DFT results

hybrid DFT (HSE06) gives Pb substituting for Al in rhombohedral LaAlO3 (R-3c) (7.14% Pb) a calculated largest E$_{g}$ near the Fermi energy of 3.050 eV, a calculated ε(lowest unoccupied) − ε(highest occupied) of 1.382 eV, a total magnetization of the cell of 1 μB and a largest local spin magnetic moment μ$_{spin}$ of 0.236 μB. In experiments on undoped LaAlO3 (R-3c), the band gap is 5.6 eV (single crystal, optical measurement). DFT (LDA) predicts that Mn3FeIr12 (Im-3m) has a mean density of states in a window of roughly ±0.4 eV centred on E$_{F}$ of 1.103 states/eV per atom, a spin polarization P close to the Fermi level of 10.35 %, a largest local spin magnetic moment μ$_{spin}$ of 2.080 μB, a spin-orbit-induced magnetic anisotropy energy (positive for an easy axis) of 0.000 meV per atom, a magnetocrystalline anisotropy energy density (positive for an easy axis) of 0.000 MJ/m³ and an orbital magnetic moment μ$_{L}$ of the most magnetic species of 0.139 μB. DFT (r2SCAN) gives substitutional Bi on the Al site (11-fold site) in Cu$_{2}$Al$_{3}$ (P$\bar{3}$m1) (1 out of 18) a mean density of states in a window of roughly ±0.4 eV centred on E$_{F}$ of 0.259 states/eV per atom. PBEsol+DMFT gives HfTi$_{7}$C$_{4}$N$_{4}$ (R3m) a largest long-lived d-shell local moment in the paramagnetic state of 0.115 μB and a largest instantaneous d-shell magnetic moment of 1.499 μB.